formula & symmetry & system & functional & remark & result & expt. \\
\hline
Sr2PbBaHF7 & Pm & - & LAK & doubtful: it includes the strain energy of another functional's geometry & energy of formation -3.47 eV per atom & - \\
Ge4Mo2Si4TaW & Imm2 & - & PBEsol & doubtful: it includes the strain energy of another functional's geometry & energy of formation -0.33 eV per atom & - \\
NZr & I4/mmm & carbon-on-nitrogen substitution (C_N), 25% C-doped, under -0.75% (001) epitaxial strain & PBE & - & density of states within about 0.4 eV of the Fermi level 0.281 states/eV per atom & - \\
Al2AsO8P & I-4 & - & revTPSS & - & mean electron mass 0.72 electron masses & - \\
O5RuW & Amm2 & (0 1 0)-oriented surface, film thickness 3.9 Å & LDA & doubtful & density of states within about 0.2 eV of the Fermi level 0.254 states/eV per atom & - \\
ordered Hf0.5Zr0.5O2 & P2_1/m & neutral vacant hafnium site (Va_Hf), 24-site supercell & PBE & - & net spin moment of the cell 0.000 μB; largest spin moment on one atom 0.000 μB & - \\
ordered Hf0.5Ti0.5N & P-6m2 & (11-20)-oriented surface, film thickness 4.5 Å & LDA & - & mean distance to the nearest neighbour 1.991 Å; distance between the film's outermost nuclei 2.934 Å; shortest distance between two atoms 1.909 Å & - \\
O2Si & C222_1 & - & PBEsol & - & volume 15.2 Å³ per atom & volume 15.08 Å³/atom (diffraction) \\
N5Nb5TaZr2 & Pmm2 & - & r²SCAN & - & lattice constant a 4.413 Å; lattice constant b 4.435 Å; lattice constant c 8.744 Å & - \\
ordered Hf0.5Zr0.5Si & Pmc2_1 & (0 1 0)-oriented surface, film thickness 5.3 Å & PBEsol & - & density of states within about 0.2 eV of the Fermi level 1.025 states/eV per atom & - \\
rock-salt CTa & - & - & PBE & - & lattice constant a 4.477 Å & a = 4.455 Å (face-centred cubic) \\
TiCu & - & (100) film, about 8 Å thick, with Al for the outermost Cu & PBE & - & mean distance to the nearest neighbour 2.642 Å; height between the outermost atoms 6.589 Å; distance from a replaced site to the nearest atom of the rest of the film 2.632 Å & - \\
ordered PbSe0.5Te0.5 & Pmc2_1 & (1 1 0)-oriented surface, film thickness 12.7 Å & PBEsol & - & mean distance to the nearest neighbour 2.948 Å; distance between the film's outermost nuclei 9.767 Å; shortest distance between two atoms 2.841 Å & - \\
PtTe2 & - & (10-10) film, ~14 Å thick, outermost Te replaced by Se & PBEsol & - & calculated band gap 0.00 eV & - \\
SSe5W3 & - & sheet & HSEsol & - & calculated band gap 2.10 eV & - \\
Pt2B & P63/mmc & - & MACE-MPA-0 (machine-learned potential) & - & volume 13.2 Å³ per atom & - \\